Simulation summary

formula, symmetry, system, theory, remark, result, experiment
Sn2HgCdSe2, Pmma, periodic 2/2 multilayer, DFT (PBEsol), -, enthalpy of formation -0.25 eV atom⁻¹, -
Mn2SSe2, -, "two-dimensional (2D) nanosheet, bilayer, 0° twist, Se atop S", DFT (r2SCAN), -, total magnetic moment per atom 1.60 μB/atom, -
TiPbS3, Pm-3m, -, DFT (PBEsol), -, volume per atom 20.8 Å^3/atom, -
ZnHg5SeSTe4, P3m1, periodic 2/2 multilayer, DFT (PBEsol), -, enthalpy of formation -0.19 eV atom⁻¹, -
Pb2Sr, P-3m1, -, HSE12s, -, volume per atom 35.1 Å^3/atom, -
γ-CuTi-type AgTi, -, -, RPA@r2SCAN, -, enthalpy of formation -0.05 eV atom⁻¹, "formation enthalpy = -3.199 kJ/mol, or -0.01658 eV/atom (powder, direct synthesis calorimetry)"
ScCuSi, Pnma, -, DFT (r2SCAN), -, density ρ 4.848 g/cm³; average nearest-neighbour interatomic distance 2.521 angstrom; lattice parameter a 6.562 angstrom; b-axis lattice constant 3.976 angstrom; lattice parameter c 7.173 angstrom; average distance from Sc to its 16 nearest neighbors 3.041 angstrom, "density = 4.81 g/cm³ (TiNiSi type, X-ray density, X-ray diffraction)"
Pb3Sn3S2Te4, Pm, -, hybrid DFT (HSE06), -, average distance from S to its 6 nearest neighbors 3.037 angstrom, -
BiSbNb2O8, Cm, 2 + 2 superlattice, DFT (PBEsol), -, theoretical electronic band gap 2.05 eV, -
Ga2SeS, P63mc, -, MN12-SX, -, theoretical electronic band gap 2.11 eV, -
Ag2Mg2AsP, P4mm, periodic 1/1 multilayer, hybrid DFT (HSE06), -, theoretical electronic band gap 0.00 eV, -
L12 TaRh3, Pm-3m, -, AM05, -, electronic density of states near the Fermi level (within about 0.4 eV) 0.611 states/eV per atom, -
sudovikovite (platinum diselenide), -, -, rev-vdW-DF2, -, theoretical electronic band gap 0.00 eV, "PtSe2 (1T, P-3m1): band gap = 0.62 eV (film, bilayer, scanning tunneling spectroscopy)"
IrRh2Al3, P4/mmm, -, DFT (r2SCAN), -, theoretical electronic band gap 0.00 eV, -
GaAlIn2Ti2Hf2, Pmm2, periodic 1/1 multilayer, DFT (r2SCAN), -, enthalpy of formation -0.35 eV atom⁻¹, -
NiCr2B2, Immm, -, MACE-MPA-0 (machine-learned potential), -, "GH 169.3 GPa; aggregate Young's modulus Y (VRH) 421.4 GPa; max. Γ phonon freq. (computed cell) 819.9 1/cm; Poisson's ratio (Hill) 0.245; longitudinal wave velocity of the polycrystalline aggregate 8.454 km/s; speed of sound (shear waves, polycrystal) 4.913 km/s", -
Cu2Co8NbTa, P-4m2, periodic 1/1 multilayer, MACE-MPA-0 (machine-learned potential), -, volume per atom 12.1 Å^3/atom, -
Co2Pt4WMo, C2/m, periodic 2/2 multilayer, SevenNet-l3i5 (machine-learned potential), -, volume per atom 14.4 Å^3/atom, -
Ti2Pt2CuPdAu2, P-4m2, 2 + 2 superlattice, DFT (LDA), -, electronic density of states near the Fermi level (within about 0.4 eV) 0.641 states/eV per atom, -
Cu3NiPt2Pd2, P4mm, periodic 1/1 multilayer, EAM (force field), -, volume per atom 13.0 Å^3/atom, -
AgCaBa, Cmcm, -, MACE-MPA-0 (machine-learned potential), -, volume per atom 37.7 Å^3/atom, -
In2Ca2S5, -, "two-dimensional (2D) nanosheet, bilayer, parallel stacking, S over S", rVV10, -, theoretical lowest direct band-gap energy E_dir 0.589 eV, -
Ag2AlGaO4, R-3m, 1 + 1 superlattice, hybrid DFT (HSE06), -, theoretical electronic band gap 2.40 eV, -
TaAg, Cmme, -, DFT (r2SCAN), -, electronic density of states near the Fermi level (within about 0.4 eV) 0.677 states/eV per atom, -
SrCaO2, R-3m, 2 + 2 superlattice, MACE-MPA-0+D3(BJ) (machine-learned potential), -, volume per atom 15.4 Å^3/atom, -
BaSrCd2Bi2H2, P4mm, 1 + 1 superlattice, DFT (r2SCAN), -, direction-averaged hole mass mh (harmonic mean) 0.686 m0; median optical transition energy 3.069 eV, -
Hg2Zn3MgTe2Se4, Cm, -, optB88-vdW, -, theoretical electronic band gap 0.37 eV, -
PbSnPt10, Pmmm, periodic 1/1 multilayer, DFT (r2SCAN), -, average distance from Pb to its 12 nearest neighbors 2.878 angstrom, -
AuPt3, Pm-3m, -, DFT (PBEsol), doubtful, electronic density of states near the Fermi level (within about 0.4 eV) 1.150 states/eV per atom, -
CdAgRbSe2, I-4m2, -, DFT (PBEsol), -, volume per atom 26.4 Å^3/atom, -
Bi2Hf, P4/nmm, -, hybrid DFT (HSE06), -, bulk modulus B0 81 GPa, -
GaVO4 (gallium vanadate), P2/c, -, PET-MAD-S 1.6 (machine-learned potential), -, max. Γ phonon freq. (computed cell) 821.2 1/cm, -